Task: estimate the MACE-MPA-0+D3(BJ) (machine-learned potential) result for ScSbSe2Te in R3m, No. 160 (remark: without LO-TO splitting).
Answer: highest-frequency Γ mode without LO–TO splitting 237 cm⁻¹

Task: estimate the DFT (PBEsol) result for ordered ThSi0.5Ge0.5 in Pmc2_1, No. 26 (remark: without LO-TO splitting).
Answer: highest-frequency Γ mode without LO–TO splitting 271 cm⁻¹

Q: What does SevenNet-0 (machine-learned potential) give for Li2AgCd in F-43m, No. 216 (remark: without LO-TO splitting)?
A: The highest-frequency Γ mode without LO–TO splitting is 252 cm⁻¹.

Q: What does PET-OMAD-S+D3(BJ) (machine-learned potential) give for Hf2ZrS4Se2 in C2/m, No. 12 (remark: without LO-TO splitting)?
A: The highest-frequency Γ mode without LO–TO splitting is 329 cm⁻¹.

Task: estimate the PET-OMat-S (machine-learned potential) result for WRuN in P4/nmm, No. 129 (remark: without LO-TO splitting).
Answer: highest-frequency Γ mode without LO–TO splitting 681 cm⁻¹

Q: What does PET-OMAD-S (machine-learned potential) give for In2AlAs2Sb in P3m1, No. 156 (remark: without LO-TO splitting)?
A: The highest-frequency Γ mode without LO–TO splitting is 340 cm⁻¹.

Task: estimate the MACE-MPA-0 (machine-learned potential) result for Cs2AgGaCl6 in P-3m1, No. 164 (remark: without LO-TO splitting).
Answer: highest-frequency Γ mode without LO–TO splitting 263 cm⁻¹

Q: What does DFT (PBEsol) give for HfSiC2 in P6_3mc, No. 186 (remark: without LO-TO splitting)?
A: The highest-frequency Γ mode without LO–TO splitting is 838 cm⁻¹.

Q: What does DFT (PBE) give for PtPdSi2 in Pmc2_1, No. 26 (remark: without LO-TO splitting)?
A: The highest-frequency Γ mode without LO–TO splitting is 378 cm⁻¹.

Task: estimate the DFT (PBEsol) result for CoAgAs4 in P2_1/c, No. 14 (remark: without LO-TO splitting).
Answer: highest-frequency Γ mode without LO–TO splitting 295 cm⁻¹

Task: estimate the PET-OMat-S (machine-learned potential) result for ZrTiSi2 in Pmn21 (remark: without LO-TO splitting).
Answer: highest-frequency Γ mode without LO–TO splitting 410 cm⁻¹

Task: estimate the DFT (LDA) result for AgInSe2 in P3m1, No. 156 (remark: without LO-TO splitting).
Answer: highest-frequency Γ mode without LO–TO splitting 222 cm⁻¹
Experiment gives AgInSe2 (I-42d) a highest zone-centre phonon of 219 cm⁻¹ (single crystal, polarised far-infrared reflectivity at room temperature).

Task: estimate the MACE-MPA-0+D3(BJ) (machine-learned potential) result for BiSbSe2Te in C2/m, No. 12 (remark: without LO-TO splitting).
Answer: highest-frequency Γ mode without LO–TO splitting 190 cm⁻¹
In the lab, BiSbSe2Te (alloy, R-3m) shows a highest zone-centre phonon of 186.6 cm⁻¹ (5 K, Raman).

Q: What does DFT (PBEsol) give for FePdNi2 in I4/mmm (remark: without LO-TO splitting)?
A: The highest-frequency Γ mode without LO–TO splitting is 257 cm⁻¹.

Q: What does MACE-MPA-0+D3(BJ) (machine-learned potential) give for ordered Cd0.8Hg0.2Te in Imm2, No. 44 (remark: without LO-TO splitting)?
A: The highest-frequency Γ mode without LO–TO splitting is 152 cm⁻¹.

Q: What does PET-OMat-S (machine-learned potential) give for InBP2 in P3m1, No. 156 (remark: without LO-TO splitting)?
A: The highest-frequency Γ mode without LO–TO splitting is 679 cm⁻¹.

Task: estimate the MACE-MPA-0 (machine-learned potential) result for GaAl4As3Sb2 in R3m, No. 160 (remark: without LO-TO splitting).
Answer: highest-frequency Γ mode without LO–TO splitting 343 cm⁻¹

Task: estimate the SevenNet-0 (machine-learned potential) result for CoAgSb2 in P-3m1, No. 164 (remark: without LO-TO splitting).
Answer: highest-frequency Γ mode without LO–TO splitting 152 cm⁻¹

Q: What does SevenNet-0 (machine-learned potential) give for PtNiSi in I-4m2, No. 119 (remark: without LO-TO splitting)?
A: The highest-frequency Γ mode without LO–TO splitting is 333 cm⁻¹.

Q: What does MACE-MPA-0 (machine-learned potential) give for Ni2Cu3 in C2/m (remark: without LO-TO splitting)?
A: The highest-frequency Γ mode without LO–TO splitting is 229 cm⁻¹.

Task: estimate the SevenNet-0 (machine-learned potential) result for LaY in P3m1, No. 156 (remark: without LO-TO splitting).
Answer: highest-frequency Γ mode without LO–TO splitting 89 cm⁻¹

Q: What does DFT (PBEsol) give for TiTaNbC3 in I4mm (remark: without LO-TO splitting)?
A: The highest-frequency Γ mode without LO–TO splitting is 697 cm⁻¹.

Task: estimate the EAM (force field) result for CoPd2Ni in Pmmm, No. 47 (remark: without LO-TO splitting).
Answer: highest-frequency Γ mode without LO–TO splitting 257 cm⁻¹

Q: What does DFT (LDA) give for ordered In0.5Ga0.5S in R3m, No. 160 (remark: without LO-TO splitting)?
A: The highest-frequency Γ mode without LO–TO splitting is 333 cm⁻¹.

Q: What does PET-MAD-S 1.6 (machine-learned potential) give for RuC2 in Pmmn, No. 59 (remark: without LO-TO splitting)?
A: The highest-frequency Γ mode without LO–TO splitting is 1410 cm⁻¹.

Task: estimate the PET-OMat-S (machine-learned potential) result for Ni2Cu3Al5 in Cm, No. 8 (remark: without LO-TO splitting).
Answer: highest-frequency Γ mode without LO–TO splitting 379 cm⁻¹

Task: estimate the PET-OMat-S (machine-learned potential) result for ScMnNi2P2 in Pmc2_1, No. 26 (remark: without LO-TO splitting).
Answer: highest-frequency Γ mode without LO–TO splitting 396 cm⁻¹

Q: What does MACE-MPA-0 (machine-learned potential) give for VReB4 in P-6m2, No. 187 (remark: without LO-TO splitting)?
A: The highest-frequency Γ mode without LO–TO splitting is 652 cm⁻¹.

Q: What does PET-OMat-S (machine-learned potential) give for Ag3Zn in C2/m, No. 12 (remark: without LO-TO splitting)?
A: The highest-frequency Γ mode without LO–TO splitting is 167 cm⁻¹.

Q: What does PET-MAD-S 1.6+D3(BJ) (machine-learned potential) give for Cu2WS2Se2 in Cmm2, No. 35 (remark: without LO-TO splitting)?
A: The highest-frequency Γ mode without LO–TO splitting is 439 cm⁻¹.

Task: estimate the DFT (LDA) result for Se2SiO6 in P2_1/c, No. 14 (remark: without LO-TO splitting).
Answer: highest-frequency Γ mode without LO–TO splitting 862 cm⁻¹

Q: What does PET-MAD-S 1.6 (machine-learned potential) give for AgCu2AuSn2 in I4mm, No. 107 (remark: without LO-TO splitting)?
A: The highest-frequency Γ mode without LO–TO splitting is 178 cm⁻¹.